[HSE] Pd3Si2 (space group R-3m), -1.2% biaxial strain in the (0001) plane: DOS within ~0.2 eV of E_F = 0.307 states/eV per atom, average in-plane stress (tensile positive) = -3.121 GPa
[GGA-PBEsol] Rb2MgCdAs2 (space group P-4m2): single-crystal elastic constant C13 = 14.32 GPa, single-crystal elastic constant C33 = 33.19 GPa, single-crystal elastic constant C44 = 12.00 GPa, Poisson's ratio (Voigt–Reuss–Hill average) = 0.232, longitudinal wave speed c_L in a polycrystal = 3.268 km/s, polycrystalline transverse sound velocity = 1.931 km/s
[LDA] ZrRhPdAu (space group Pmmm): theoretical VBM–CBM gap = 0.00 eV
[PET-MAD-S 1.6 (machine-learned potential)] LaNi2P2 (space group I4/mmm), -1% biaxial strain in the (001) plane: E_strained − E_unstrained = 1.758 meV/atom, average in-plane stress (tensile positive) = -1.729 GPa
[DSH] scandium oxysulfide (space group P-3m1), -1.5% uniaxial strain along [0001]: theoretical VBM–CBM gap = 3.99 eV
[r²SCAN] AlB4N5 (space group I-4m2): directionally averaged hole effective mass (harmonic mean) = 0.935 m₀
[HSE] CN (space group Pnnm), +0.5% uniaxial strain along [010] (remark: without LO-TO splitting): top zone-centre optical mode = 1399 cm^-1; vs measured: unstrained CN (Pbca): highest zone-centre phonon 2340 cm⁻¹ (20 K, Raman spectroscopy)
[GGA-PBEsol] CuAu3Ag8 (space group C2/m) (remark: doubtful: the cell and its end members may not have kept one structure): E_mix (ref. AuAg2 and CuAg2, both Immm) = 6.693 meV/atom